Calculated properties

Formula & Symmetry & measured & Method & Remark & Atomic volume [Å³ per atom] \\
\hline
InSc$_{2}$YN$_{4}$ & No. 12 & - & LDA & - & 12 \\
BiAgSb$_{2}$Te$_{4}$ & No. 139 & - & MACE-MPA-0 (machine-learned potential) & - & 31 \\
Pd$_{2}$Fe$_{5}$MnTi$_{8}$ & No. 139 & - & PBEsol & - & 13 \\
ordered MgTe$_{0.25}$S$_{0.75}$ & No. 38 & - & PET-MAD-S 1.6+D3(BJ) (machine-learned potential) & - & 26 \\
BaPtO3 & P63mc & - & MACE-MPA-0 (machine-learned potential) & - & 17 \\
wurtzite HgSe & - & HgSe (F-43m): volume 28.15 Å³/atom (diffraction) & r2SCAN & doubtful: two programs disagree under PBEsol & 30 \\
CoMnGe & No. 194 & - & PET-OMat-S (machine-learned potential) & - & 12 \\
CuY$_{3}$Mg$_{3}$Si$_{2}$ & No. 189 & - & PET-OMAD-S (machine-learned potential) & - & 21 \\